DFT results

Formula & Symmetry & System & measured & Method & Remark & Result \\
\hline
RbNa2Bi intermetallic & Pmmn & (010) slab, d_slab = 10.8 Å & - & r2SCAN meta-GGA & - & surface energy γ 0.28 J/m² \\
MgBeSe2 & Cm & neutral Se vacancy (next to 2 Be), 48-atom cell, from the pure elements & - & r2SCAN+D4 & doubtful: it includes the strain energy of another functional's geometry & E_form 4.50 eV \\
FeAl6 intermetallic & Cmcm & Ta_Al (site 2 of 3), 1 of 24 replaced & - & r2SCAN meta-GGA & - & D(E) averaged from about 0.4 eV below to about 0.4 eV above E_F 0.334 states/eV per atom \\
In3AlN2As2 & Cm & (010) surface, 3.6 Å film & - & GGA-PBEsol & - & computed lowest direct band-gap energy E_dir 1.704 eV \\
Mg3Y3PdCuAl & P3 & neutral Al-on-Mg antisite, 27-atom cell, from the pure elements & - & GGA-PBEsol & - & E_form -0.70 eV \\
Sb2S3 (antimony trisulfide) & P21/m & two-dimensional structure, 3L & - & r2SCAN+rVV10 & - & conduction band minimum below the vacuum level 4.00 eV \\
Sn3P4 (tin phosphide) & R-3m & (11-20) slab, d_slab = 6.1 Å & - & r2SCAN meta-GGA & - & average nearest-neighbor distance ⟨d_NN⟩ 2.357 angstrom; separation of the film's two opposite outermost atomic planes 4.297 angstrom; shortest interatomic distance 2.152 angstrom \\
LaRhGe (lanthanum rhodium germanide) & C2/m & - & - & GGA-PBEsol & - & Debye characteristic temperature from elastic data 248.7 K \\
In3Sn intermetallic & Pm-3m & (111) slab, d_slab = 13.6 Å & - & LDA (VWN) & doubtful: it includes the strain energy of another functional's geometry & surface energy γ 0.55 J/m² \\
Mo2Re2S5Te3 & Pm & - & - & MGGAC & - & D(E) averaged from about 0.4 eV below to about 0.4 eV above E_F 0.395 states/eV per atom \\
GaBiTe2 (gallium bismuth telluride) & R-3m & - & - & PET-MAD-S 1.6 (machine-learned potential) & - & formation energy -0.23 eV/atom \\
Mg3PdCu intermetallic & Cmcm & - & - & PET-OMat-S (machine-learned potential) & - & frequency of the lowest Γ-point optical mode (negative values denote imaginary frequencies) 55.18 1/cm \\
Hf2Se3Te & P3m1 & V_Hf⁰ (site 3 of 4), 36 atoms per supercell, pure elements as reference & - & r2SCAN+D3(BJ) & doubtful & E_form 4.89 eV \\
CuAlF6 (copper aluminum fluoride) & R-3 & H_i⁰, 32 atoms per supercell & - & r2SCAN+D3(BJ) & - & net spin magnetisation per cell 7 Bohr magnetons; highest spin moment of any atom 1.198 Bohr magnetons \\
HfMoSn2Se8 (hafnium molybdenum tin selenide) & - & Ga_Sn in a sheet, 1 of 6 replaced & - & HSE06 hybrid DFT & doubtful: the cells may differ in a second way, such as a distortion that only some of them made, so their differences needn't come from the stated change & ΔE_sub -0.27 eV \\
YLu2TaO7 (yttrium lutetium tantalum oxide) & Cmcm & Lu_Y⁰, 44 atoms per supercell & - & r2SCAN meta-GGA & - & average outward breathing displacement of the defect's nearest neighbours -0.018 angstrom; maximum host-atom displacement Δr_max 0.035 angstrom \\
Mg2PdO4 (magnesium palladium oxide) & Cmmm & Pt_Pd, 1 of 4 replaced & - & HSE06 hybrid DFT & - & ΔE_sub -0.50 eV \\
Fe2Ni5 & C2/c & (110) surface, 8.0 Å film & - & HSE12s & doubtful & workfunction 4.07 eV \\
PtTe5 (platinum telluride) & P2/m & (100) slab, d_slab = 15.3 Å & - & GGA-PBEsol & - & workfunction 4.72 eV \\
Ti2Ni2Ga intermetallic & P4/mbm & (100) slab, d_slab = 10.0 Å & - & HSE06 hybrid DFT & - & computed electronic band gap 0.00 eV \\
Cu2ZnO3 (copper zinc oxide) & Pmmn & - & - & MACE-MPA-0 (machine-learned potential) & - & formation energy -0.91 eV/atom \\
Ir2PtNiAl4 intermetallic & P4mm & - & - & MS-PBEl & - & D(E) averaged from about 0.2 eV below to about 0.2 eV above E_F 0.258 states/eV per atom \\
In3Al2N5 & R-3m & neutral In vacancy (site 2 of 2), 40-atom cell, from the pure elements & - & SevenNet-0+D3(BJ) (machine-learned potential) & - & E_form 1.47 eV \\
SrNiSi2 (strontium nickel silicide) & R-3m & - & - & GGA-PBEsol & - & Debye characteristic temperature from elastic data 422.0 K \\
Cs2NaLiSe2 (cesium sodium lithium selenide) & P-4m2 & - & - & PET-OMat-S+D3(BJ) (machine-learned potential) & - & cell volume per atom 30.6 A^3/atom \\
SrVO3 & P21/m & Bi substituting for V, 1 in 6 & - & GGA-PBEsol & doubtful & computed maximum gap around the Fermi energy 0.935 eV \\
Mg2Y3Sc & - & (101) film, about 14 Å thick ({301} on the underlying tetragonal axes), with Li for the outermost Mg & - & HSE06 hybrid DFT & - & computed electronic band gap 0.00 eV \\
Mg2AgInTe4 (magnesium silver indium telluride) & I-42m & Si_In, 1 of 4 replaced & - & r2SCAN+rVV10 & doubtful: it includes the strain energy of another functional's geometry & ΔE_sub 2.12 eV \\
orthorhombic LuFeO3 & Pnma & - & LuFeO3 (P63cm): ordered moment = 2.84 μB (for Fe, 6 K, neutron diffraction) & HSE12s & - & highest spin moment of any atom 4.288 Bohr magnetons \\
Sc3Cu2Ga9 intermetallic & Immm & - & - & TM & - & D(E) averaged from about 0.4 eV below to about 0.4 eV above E_F 0.338 states/eV per atom \\
Hf3Zr2S5Se5 & Cm & two-dimensional structure, 2L & - & sX-LDA & - & computed electronic band gap 1.02 eV \\
Mg2Cd2HgSeTe4 & C2 & - & - & r2SCAN meta-GGA & - & cell volume per atom 33.1 A^3/atom \\